{"formula": "ordered W0.75Mo0.25Se2", "sg": "P-6m2", "case": "(0001)-plane biaxial strain: -2.4%", "xc": "rVV10", "remark": "without LO-TO splitting", "highest optical phonon frequency at Γ [cm⁻¹]": 336}
{"formula": "antifluorite magnesium silicide", "case": "(111)-plane biaxial strain: +2%", "xc": "r2SCAN0", "cell volume per atom [Å³ per atom]": 22, "lab value": "unstrained Mg2Si (Fm-3m): volume = 21.22 Å³/atom (diffraction)"}
{"formula": "CdCu2Ti6", "sg": "Fmmm", "xc": "MACE-MPA-0 (machine-learned potential)", "isotropic shear modulus μ (Hill approximation) [GPa]": 40.34, "Young's modulus (Voigt–Reuss–Hill average) [GPa]": 108.7, "highest Gamma-point phonon wavenumber of the calculated cell [cm⁻¹]": 268.0, "νH": 0.347, "longitudinal wave speed cL in a polycrystal [km s⁻¹]": 5.376, "transverse wave speed cT in a polycrystalline solid [km s⁻¹]": 2.604}
{"formula": "RuTi4", "sg": "R-3m", "xc": "PBEsol", "bulk modulus B0 [GPa]": 151}
{"formula": "Ag2Bi2SeTe3", "sg": "C2/m", "xc": "MACE-MPA-0 (machine-learned potential)", "cell volume per atom [Å³ per atom]": 29}
{"formula": "Ta2IrCo5", "sg": "Amm2", "xc": "r2SCAN", "λ": 0.208, "mean free path le of conduction electrons at 300 K [nm]": 9.797}
{"formula": "ZnGaAlSeS2Te", "sg": "P1", "xc": "r2SCAN", "ΔHf [eV per atom]": -0.9}
{"formula": "full-Heusler TaFe2Al", "sg": "Fm-3m", "case": "+2.4% biaxial strain in the (110) plane", "xc": "MS2", "E(ε) − E(0) [meV/atom]": 20.31, "average of the two in-plane principal stresses (tension taken as positive) [GPa]": 11.08}